Crystal; Symmetry; System; measured; Method; Remark; Result
La3Au4Al4; Immm; neutral Al vacancy, Al-rich; -; r²SCAN; -; defect formation enthalpy ΔH_f 1.41 eV
As4Se8Si; P1, no. 1; start: r²SCAN; -; G0W0@r2SCAN; -; "minimum direct G0W0 band gap (r2SCAN starting point) 1.72 eV; direct QP gap minus fundamental QP gap (G_0W_0 from r2SCAN) 0.22 eV"
As6Sn2Sr5; Pbam, no. 55; -; -; r²SCAN; -; enthalpy of formation -1.09 eV/atom
AlCHf2 MAX phase(0001) surface; P63/mmc, no. 194; -; -; RPBE; on the Hf side of (0001), next to Hf; "dissociation barrier of adsorbed CO (RPBE) 1.10 eV; RPBE energy of CO fragments coadsorbed on neighboring sites -4.05 eV; CO dissociation TS energy (RPBE) -1.354 eV"
V20PtSi4C7; Cmm2; -; -; r²SCAN; -; "shear elastic modulus 145 GPa; Young's modulus (Y) 362 GPa"
gold(I) oxide in the cuprite structure; -; NSP calculation; -; HSE; -; "calculated E_g^dir 1.10 eV; calculated density 12.81 g/cm^3"
AuY3; Pnma, no. 62; -; -; GGA-PBEsol; -; bulk modulus B 54 GPa
Pd4TiZn3; I4/mmm, no. 139; -; -; r²SCAN; -; calculated VBM–CBM gap 0.00 eV
chalcopyrite zinc silicon arsenide(110) surface; I-42d, no. 122; sites: 1; -; the study of adsorption in the RPA (on RPBE's orbitals and r2SCAN+rVV10's structures); -; "RPA adsorption energy of O 0.08 eV; RPA adsorption energy of S -0.30 eV; adsorption energy difference (O minus S) in the random phase approximation 0.38 eV"
1T-titanium ditelluride; -; -; volume = 26.76 Å³/atom (diffraction); optB86b-vdW; -; V/N 26.5 Å³ per atom
SiO2; Fd-3m; -; "SiO2 (amorphous): Young's modulus = 70 GPa (bulk); SiO2 (amorphous, fused silica): shear modulus = 31.2 GPa (listed as c44 of the isotropic solid)"; r²SCAN; -; "shear elastic modulus 58 GPa; Young's modulus (Y) 154 GPa"
K2CuCl5; I4mm; (111) surface; -; r2SCAN+rVV10; -; surface energy γ 0.27 J/m²
Sc2SeSi; Cmcm, no. 63; -; -; r2SCAN+rVV10; -; "calculated density 4.30 g/cm^3; E_hull (compound itself excluded from the hull) 0 meV per atom; crystal binding energy relative to isolated atoms 5.38 eV/atom; total DOS at the Fermi energy 0.44 per eV per atom"
Ba2CuSi; R3m; -; -; r²SCAN; -; V/N 37.3 Å³ per atom
cesium metaborate; R-3c, no. 167; -; volume = 18.71 Å³/atom (diffraction); r²SCAN; -; V/N 18.9 Å³ per atom
CuCdAlS3; C222; -; -; derived from HSE06, and from the study of doping limits (r2SCAN, against HSE06's band edges); -; doping-limit window width 1.33 eV
N2TaTi; P4/mmm, no. 123; face: (1 0 3); -; r²SCAN; -; "area-weighted mean surface energy from the Wulff construction 1.39 J/m²; area fraction of the dominant facet family in the Wulff shape 69 %; flatness of the Wulff construction 1; elongation of the Wulff shape 1.1; Wulff shape sphericity Ψ 0.81; formation energy of a 5-nanometer particle -1.367 eV/atom"
CrCu15Mg8O32; C2/m, no. 12; -; -; r2SCAN+U; the magnetic order is undecided; net magnetization 0.05 Bohr magnetons per atom
Zr4AlN2; Cmcm; -; -; r²SCAN; -; enthalpy of formation -1.29 eV/atom
Hg3Mg8ReS12; P1, no. 1; -; -; r²SCAN; -; "maximum on-site magnetic moment 2.63 Bohr magnetons; J_s 0.00 T; E(lowest non-FM order) − E(FM) -16 meV per magnetic atom"
Sn2Te3; R-3m; -; -; r2SCAN+rVV10; -; energy of exfoliation 22.7 meV Å⁻²
BO2SeY; Cmc21, no. 36; -; -; HSE; -; net magnetization 0.00 Bohr magnetons per atom
O5Sn2W; P21/c, no. 14; -; -; r2SCAN+rVV10; -; V/N 16.4 Å³ per atom
Ni7Zn; Fm-3m, no. 225; -; -; r²SCAN; -; "calculated density 9.20 g/cm^3; E_hull (compound itself excluded from the hull) 12 meV per atom; crystal binding energy relative to isolated atoms 4.31 eV/atom; total DOS at the Fermi energy 0.97 per eV per atom"